HSE06 gives Co2CaSiSb (I4mm) (+2.4% isotropic strain within the (001) plane) a volume of 17.2 Å³/atom.
PBEsol gives SrBaO2 (I41/amd) a volume of 18.8 Å³/atom.
LDA gives InGaBi2 (P3m1) a volume of 34.2 Å³/atom.
PET-OMat-S (machine-learned potential) predicts that Sn4AuPtMg2Ba4 (Imm2) has a volume of 33.6 Å³/atom.
In the lab, NiTi2 (Fd-3m) shows a volume of 14.94 Å³/atom (diffraction). r2SCAN predicts that NiTi2 (I4/mmm) has a volume of 14.4 Å³/atom.
When TiS2 (C2/m) is measured, the volume is 39.12 Å³/atom (diffraction). HSE06+D3(BJ) gives titanium disulfide (R3m) a volume of 18.1 Å³/atom.
r2SCAN predicts that ordered In0.625Ga0.375Sb (I-4m2) has a volume of 32.8 Å³/atom.
Stillinger-Weber (force field) gives Zn4SSeTe2 (R3m) a volume of 24.9 Å³/atom.
PET-MAD-S 1.6 (machine-learned potential) predicts that Mo2CSi (Imm2) has a volume of 12.0 Å³/atom.
PBEsol gives GaAgFr2F6 (Fm-3m) a volume of 17.4 Å³/atom.
MS2 gives AlSiP (P3m1) a volume of 20.5 Å³/atom.
r2SCAN gives Nb3W5 (Im-3m) a volume of 16.6 Å³/atom.
LDA predicts that ordered Na0.5Li0.5O (P63/mmc) has a volume of 9.6 Å³/atom.
HSE06 gives FeCrTa2 (Fm-3m) (+1% isotropic strain within the (001) plane) a volume of 14.5 Å³/atom.
LDA gives Al4GaN2As3 (I-4m2) a volume of 16.4 Å³/atom.
LDA predicts that ordered Zn0.25Hg0.75Se (P-43m) has a volume of 26.2 Å³/atom.